Calculated properties

- Li₃V₂O₅ (P1̄, #2): r2SCAN+U computed band gap 0.88 eV
- AcSn₂Br₇ (C2/c, #15): HSE06 computed band gap 3.48 eV
- W₃ReC₃ (P3m1, #156): r2SCAN+rVV10 computed band gap 0.00 eV
- BaHg₂O₂Cl₂ (Cmmm, #65): HSE06 computed band gap 3.30 eV
- Hf₁₂SeS₂ (R3̄, #148): r2SCAN computed band gap 0.00 eV
- RbLiGd₂O₄ (Cmcm, #63): PBE computed band gap 3.30 eV
- inverse perovskite Sm₃SnN: r2SCAN (remark: 4f levels left out) computed band gap 0.00 eV
- BeAl2O4 (Pnma): HSE06 computed band gap 8.33 eV; vs experimental value: band gap 9.0 eV (single crystal, 300 K, estimate from VUV reflection and luminescence excitation spectra)
- CaAuSb (P63/mmc): HSE06 with spin-orbit coupling computed band gap 0.00 eV
- BaMg₂F₆ (P4/mmm, #123): r2SCAN computed band gap 8.06 eV
- CsMnHfAsS₂ (Cmcm, #63): HSE06 computed band gap 0.96 eV
- WO₂(TeO₃) (P1̄, #2): HSE06 computed band gap 4.28 eV
- cryolite-type Na₃ScCl₆: HSE06 computed band gap 5.63 eV
- RbBaBr₃ (Pnma, #62): r2SCAN computed band gap 4.90 eV
- CsAg₃S₂ (P3̄m1, #164): DD-r2SCANH with spin-orbit coupling computed band gap 3.66 eV
- GdRh₃ (R3̄m, #166): r2SCAN computed band gap 0.00 eV
- CsBeAs (C2/m): HSEsol computed band gap 2.13 eV
- beta-NaFeO2-type zinc germanium nitride: HSE06 computed band gap 3.21 eV; vs experimental value: band gap 3.3 eV (orthorhombic)
- potassium hexafluorobismuthate (R3̄, #148): HSE06 with spin-orbit coupling computed band gap 5.52 eV
- yttrium trihydride (Pm3̄m, #221): r2SCAN computed band gap 2.93 eV; vs experimental value: YH3 (P-3c1): optical gap 2.8 eV
- manganese pyroarsenate (P3̄1m, #162): r2SCAN+U computed band gap 2.25 eV
- Li₅Mg₄Hg (P2/m, #10): r2SCAN computed band gap 0.00 eV
- potassium manganese fluoride (I4/mcm, #140): HSE06 computed band gap 5.21 eV
- GeMo₂Si₃N₈ (P3m1, #156): r2SCAN computed band gap 1.33 eV
- Li₅Ni₃O₈ (R3̄m, #166): r2SCANh computed band gap 0.00 eV
- MgNiPtO₄ (Imma, #74): HSE06 computed band gap 3.84 eV
- Cu3PTe4 (I-42m): HSE06 computed band gap 0.00 eV
- IrTeBr (P3m1, #156): DD-r2SCANH with spin-orbit coupling computed band gap 1.75 eV
- chlorine azide (Cmc2₁, #36): HSE06 computed band gap 3.83 eV
- KLiSiF₆ (P6₃mc, #186): DD-r2SCANH computed band gap 14.77 eV
- Rb₂BeTe₂ (Ibam, #72): r2SCAN computed band gap 2.86 eV
- Zr₃Sn (P6₃/mmc, #194): r2SCAN computed band gap 0.00 eV; vs experimental value: Zr3Sn (A15, Pm-3n): band gap 0 eV (a metal, no gap)